Computed values

## tetragonal Rb2CaCdAs2 in No. 115
PET-MAD-S 1.6 (machine-learned potential) results
volume: 31.6 Å³/atom

## LaGaO3 in P63/mmc
AM05 results
volume: 14.0 Å³/atom
measured: LaGaO3 (Pnma): volume = 11.74 Å³/atom (diffraction)

## orthorhombic B3P2Sb in No. 44, at 4 GPa
PET-OMat-S (machine-learned potential) results
volume: 13.2 Å³/atom

## hexagonal ZrCuIn in No. 194
r2SCAN+rVV10 results
volume: 18.1 Å³/atom

## AlSiAs in Cm
r2SCAN results
volume: 22.1 Å³/atom

## orthorhombic HfTiGe in No. 46
optB88-vdW results
volume: 18.1 Å³/atom

## MgCd3Se2Te2 in Amm2
HSE06 results
volume: 31.5 Å³/atom

## cubic TaNi5 in No. 216, +1.2% uniaxial strain along [111]
EAM (force field) results
volume: 11.9 Å³/atom